Simulation summary

compound & space group & case & theory & result & lab value \\
\hline
orthorhombic AgInS2 & #33 & - & GGA-PBEsol & formation energy from the elements -0.44 eV atom⁻¹ & - \\
(11-20)-oriented trigonal ordered CaZnS1.5Se0.5 surface & #156 & 8.3 Å slab & HSE06@PBE & calculated minimum vertical band gap 3.318 eV & - \\
monoclinic In3Ga3P2Sb4 & #3 & neutral In-on-P antisite (site 2 of 2), 24-atom cell, chemical potentials of the pure elements & PET-OMat-S (machine-learned potential) & energy of formation 1.28 eV & - \\
SiGe5 & I-4m2 & (100) surface, 4.0 Å film, hydrogen-capped & GGA-PBEsol & IP 4.91 eV & - \\
tetragonal SiC7 & #111 & As-on-Si substitution, -1% (001) epitaxial strain, dopant fraction 1/4 & GGA-PBE & calculated maximum bandgap in the neighbourhood of the Fermi energy 2.400 eV; calculated energy gap between occupied and unoccupied states 0.000 eV & - \\
Mg3MnNi2 & Fd-3m & Zn substituting for Mn, 1 in 4 & PET-OMat-S (machine-learned potential) & substitutional energy -0.40 eV & - \\
WRuO4 & - & (010) surface slab, t_film ≈ 14 Å, surface ∥ parent {110}_tet & GGA-PBE & DOS near EF (about ±0.2 eV) 0.413 states/eV per atom & - \\
luzonite-type InGa3P4 & P-43m & - & PET-MAD-S 1.6+D3(BJ) (machine-learned potential) & energy relative to the composition-weighted average of InP and GaP in their F-43m forms 23.05 meV atom⁻¹ & - \\
tetragonal BaZrO3 & #140 & neutral O monovacancy (site 1 of 2), 30-atom supercell & GGA-PBE & average outward breathing displacement of the defect's nearest neighbours 0.039 Å; greatest distance moved by any host atom 0.041 Å & - \\
(110)-oriented tetragonal TiMoN surface & #109 & 4.4 Å slab & GGA-PBEsol & DOS near EF (about ±0.2 eV) 1.019 states/eV per atom & - \\
rock-salt LuBi & #225 & Hf-on-Lu substitution, doped with 25% hafnium & GGA-PBE & DOS near EF (about ±0.4 eV) 0.328 states/eV per atom & - \\
tetragonal Cu3Se2 & #113 & - & PET-OMAD-S (machine-learned potential) & mean atomic volume 16.8 A^3/atom & volume 17.56 Å³/atom (diffraction) \\